- BaSrGa<sub>2</sub>Sn<sub>2</sub> (P4mm, no. 99): SevenNet-0 (machine-learned potential) lowest optical phonon at the zone centre (negative if imaginary) 20.13 cm⁻¹
- Ni<sub>2</sub>AgAu (P2/m, no. 10): HSE06 hybrid DFT (remark: doubtful: the cell isn't fully relaxed) lowest optical phonon at the zone centre (negative if imaginary) 50.89 cm⁻¹
- YZn<sub>2</sub>Si<sub>2</sub> (C2/m, no. 12): LDA+SOC density of states within about 0.2 eV of the Fermi level 0.331 states/eV per atom
- ordered Al<sub>0.5</sub>In<sub>1.5</sub>S<sub>3</sub> (Cm, no. 8): WC (remark: doubtful) hole mass (harmonic mean over directions) 0.799 m_e
- TiNb<sub>3</sub>C<sub>4</sub> (Pm-3m, no. 221): SevenNet-0 (machine-learned potential) (remark: without LO-TO splitting) top optical phonon 497 cm⁻¹
- V<sub>2</sub>Zn<sub>3</sub> (P-1, no. 2): DFT (PBEsol) lattice constant a 2.816 Å, lattice constant b 4.731 Å, lattice constant c 5.480 Å, density 7.363 g/cm³, mean distance to the nearest neighbour 2.497 Å, mean distance from Zn to its 12 nearest neighbours 2.688 Å
- Pb3SnSe3Te (R3m), -3% biaxial strain in the (0001) plane, other dimensions held: r2SCAN meta-GGA (remark: doubtful: the gap is so narrow that the bands may be crossed or inverted) calculated band gap 0.08 eV
- LiVSe<sub>3</sub> (Cm, no. 8): r2SCAN+D3(BJ)-ATM energy of formation -0.75 eV per atom
- Ca<sub>2</sub>In<sub>3</sub>GaTe<sub>8</sub> (Pm, no. 6), (010) in-plane biaxial strain of +3.6%, no out-of-plane cell relaxation: PET-OMat-S (machine-learned potential) lowest optical phonon at the zone centre (negative if imaginary) 22.14 cm⁻¹
- RbNaCdTe2 (I-4m2): r2SCAN meta-GGA energy of formation -0.98 eV per atom
- ZrW<sub>2</sub>O<sub>8</sub> (P-3m1, no. 164): PET-OMat-S+D3(BJ) (machine-learned potential) volume 17.2 Å³ per atom [measured: ZrW2O8 (P213): volume 17.44 Å³/atom (diffraction)]
- PtCuAgZn (P4mm, no. 99): HSE06 hybrid DFT bulk modulus 129 GPa
- Zr2Cu3Si (R-3m), on the lattice of Zr2Rh3Si: r2SCAN meta-GGA density of states within about 0.2 eV of the Fermi level 0.481 states/eV per atom, spin polarisation near the Fermi level 0.54 %, largest spin moment on one atom 0.713 μB, Drude plasma energy (mean over directions) 3.931 eV, Drude plasma energy (in the basal plane) 3.657 eV, Drude plasma energy (along c) 4.428 eV
- RbAlTe2 (I4/mcm), on the lattice of KAlTe2: evGW@r2SCAN calculated smallest direct gap 3.536 eV
- Lu4Te3SeS3 (C2): DFT (PBEsol) (remark: without LO-TO splitting) top optical phonon 324 cm⁻¹
- V<sub>5</sub>RuGa<sub>2</sub> (P-4m2, no. 115): DFT (PBEsol) lowest optical phonon at the zone centre (negative if imaginary) 136.6 cm⁻¹
- Zr<sub>4</sub>Nb<sub>4</sub>Al<sub>3</sub>Ga (Amm2, no. 38): DFT (PBEsol) (remark: doubtful: the cell and its end members may not have kept one structure) energy of mixing from ZrNbGa and ZrNbAl in the I4/mmm structure 0.933 meV/atom
- VTiGe<sub>4</sub> (C2/m, no. 12): PET-OMAD-S (machine-learned potential) (remark: without LO-TO splitting) top optical phonon 264 cm⁻¹
- Y<sub>2</sub>NiZnSi<sub>2</sub> (Pmm2, no. 25), P = 10 GPa: r2SCAN meta-GGA (remark: doubtful: the cell's symmetry or starting geometry may have kept it from a lower structure) lattice constant a 4.002 Å, lattice constant b 3.697 Å, lattice constant c 6.943 Å, density 5.788 g/cm³, mean distance to the nearest neighbour 2.488 Å, shortest distance from Zn to its first shell of neighbours 2.351 Å
- V<sub>2</sub>MoAu (P4/mmm, no. 123): HSE06 hybrid DFT (remark: without LO-TO splitting) top optical phonon 295 cm⁻¹
- TaC (P-62m, no. 189), lattice fixed to that of TaN: PET-OMat-S (machine-learned potential) lowest optical phonon at the zone centre (negative if imaginary) 119.6 cm⁻¹
- SrCa<sub>2</sub>O<sub>3</sub> (P-3m1, no. 164), P = 6 GPa: r2SCAN meta-GGA (remark: without LO-TO splitting) top optical phonon 532 cm⁻¹
- Co<sub>5</sub>Pd (P-3m1, no. 164), P = 10 GPa: r2SCAN meta-GGA density of states within about 0.2 eV of the Fermi level 0.762 states/eV per atom, spin polarisation near the Fermi level -63.34 %, largest spin moment on one atom 1.977 μB
- B1 SrO: GW (G0W0 from r2SCAN) calculated smallest direct gap 5.307 eV [measured: smallest direct gap 5.79 eV (at X, at an unstated temperature, by optical measurements, on a single crystal)]